Computed values

* xenotime YPO4 [I41/amd], temperature: 300, grain: 20: r2SCAN meta-GGA lattice thermal conductivity in its best direction at 300 K by the Boltzmann equation in r2SCAN 22.51 W/(m K), mean lattice thermal conductivity with one isotope of each element at 300 K by the Boltzmann equation in r2SCAN 17.31 W/(m K), share of the heat-carrying phonons' scattering that is by four-phonon collisions at 300 K by the Boltzmann equation in r2SCAN 5.5 %, free path beyond which half of the heat is carried at 300 K by the Boltzmann equation in r2SCAN 46.1 nm, lattice thermal conductivity along a at 300 K by the Boltzmann equation in r2SCAN 14.67 W/(m K), lattice thermal conductivity along b at 300 K by the Boltzmann equation in r2SCAN 14.67 W/(m K); vs experiment: thermal conductivity 12.02 W/(m K) (polycrystal, 98% dense, 293 K, from thermal diffusivity and specific heat)
* BaSr2PN [P63/mmc]: r2SCAN meta-GGA energy of formation -1.0 eV/atom
* hexagonal Os2B [P63/mmc]: r2SCAN meta-GGA resistivity at 300 K of a square wire 8 nm wide in r2SCAN 13.3 μΩ cm
* YAl7N8 [Cm]: r2SCAN meta-GGA density 3.59 g/cm³, energy above competing phases 152 meV/atom, cohesive energy 5.74 eV/atom
* hexagonal Ni2SbTe2 [P63/mmc]: r2SCAN meta-GGA bulk modulus 39 GPa
* tetragonal Zn3Ca2Ba2As3F5 [P4/nmm], (103) surface plane: r2SCAN meta-GGA surface energy 0.6 J/m2
* trigonal AlMgLiF6 [P312]: DD-r2SCANH calculated band gap 14.6 eV
* orthorhombic Pt2Mo [Immm]: DFT (PBEsol) resistivity at 300 K of a square wire 8 nm wide 13.4 μΩ cm
* rhombohedral Ti2PbGeO6 [R3]: r2SCAN meta-GGA electronic permittivity 5.50, lowest optical vibration at Γ 57 cm⁻¹, highest vibration at Γ, with the longitudinal shift 734 cm⁻¹
* tetragonal Cd3CuPd5 [I4mm], spin-orbit: if heavy: r2SCAN meta-GGA resistivity at 300 K of a square wire 8 nm wide in r2SCAN, with any correction for spin-orbit coupling 22.0 μΩ cm
* orthorhombic ZnSeS2 [Ama2]: r2SCAN, static, by perturbation theory powder-averaged static d 32.11 pm/V, largest static d for like polarisations 57.28 pm/V
* tetragonal ZnMoTi2 [P4/mmm]: r2SCAN meta-GGA volume 16 Å³/atom
* rhombohedral Al2AgLiNa4F12 [R3]: r2SCAN meta-GGA energy of formation -3.2 eV/atom
* hexagonal WB [P63/mmc], (20-21) surface plane: r2SCAN meta-GGA (remark: perhaps lowered by a distortion) surface energy 2.1 J/m2
* monoclinic ZnRh8Si3 [Pm]: r2SCAN meta-GGA volume 13 Å³/atom
* orthorhombic Y2TiO5 [Pnma]: r2SCAN+rVV10 change of the mean refractive index with pressure 1.76 10⁻³ per GPa, largest stress-optic coefficient 3.90 per TPa, largest acousto-optic figure of merit for longitudinal sound 0.63 10⁻¹⁵ s³/kg, largest Brillouin figure n⁷p²/ρv 59.0 10⁻⁹ m² s/kg
* rutile MnF2: r2SCAN meta-GGA energy of formation -2.9 eV/atom; vs experiment: formation enthalpy -189 kcal/mol (298 K)
* orthorhombic Cs2H [Pbcn]: r2SCAN+rVV10 (remark: the magnetic order is undecided) largest atomic moment 0.05 μB, magnetisation 0.07 T, size of the spin polarisation at Fermi level 5 %
* InS [R3m]: r2SCAN+rVV10 bulk modulus 31 GPa
* trigonal ScSiS [P3m1], wavelength: 633, thickness: 10: DFT (PBEsol) least plasma energy over polarisations 0.80 eV, ratio of the second-greatest to the greatest of the three principal plasma energies 1, reflectance at 633 nm 23 %, plasmonic quality −ε1/ε2 at 633 nm 0.00, lightness L* 56, redness a* 3
* manganotapiolite (Ta2MnO6), (110) surface plane: r2SCAN+U ionization energy 6.5 eV
* rhombohedral InCdPS [R3m], temperature: 300: HSE06 hybrid DFT lattice thermal conductivity along c at 300 K by the Boltzmann equation in HSE06 19.76 W/(m K)
* triclinic CuAg3Si2Te6 [P1], temperature: 300: r2SCAN+rVV10 lattice thermal conductivity along c at 300 K by the Boltzmann equation in r2SCAN 0.55 W/(m K)
* orthorhombic GaNb3 [Cmcm]: DFT (PBEsol) volume 17 Å³/atom; vs experiment: GaNb3 (Pm-3n): volume 17.21 Å³/atom (diffraction)
* tetragonal Sn2Mn [I4/mcm]: r2SCAN meta-GGA density 7.68 g/cm³, energy above competing phases 49 meV/atom, cohesive energy 3.23 eV/atom, states at Fermi level 0.36 per eV per atom
* hexagonal Pd3NaGe2 [P6/mmm], (11-21) surface plane: r2SCAN meta-GGA surface energy 0.9 J/m2
* monoclinic In8Te12S3 [C2/c]: r2SCAN+rVV10 volume 32 Å³/atom
* VO [Cmcm]: r2SCAN+U largest atomic moment 2.14 μB, magnetisation 0.00 T, lead of parallel spins over the best other order -463 meV per magnetic atom
* Ti4N3 [R-3m]: r2SCAN with the coupling to phonons Sommerfeld coefficient γ in r2SCAN 11.22 mJ/(mol K²)
* Pb3Re3O11 [Pn-3]: Meep, on r2SCAN wire-grid extinction ratio at 248 nm 16.5 dB, wire-grid transmittance at 248 nm 54 %
* trigonal Ir3Mg2Sb [P-3m1], (10-10) surface plane: r2SCAN meta-GGA work function 4.1 eV
* baddeleyite (ZrO2), (110) surface plane: r2SCAN+rVV10 surface energy 1.7 J/m2; vs experiment: ZrO2 (monoclinic, P21/c): mean surface energy 3.4 J/m² (surface enthalpy, anhydrous surface, averaged over facets, calorimetry on nanoparticles)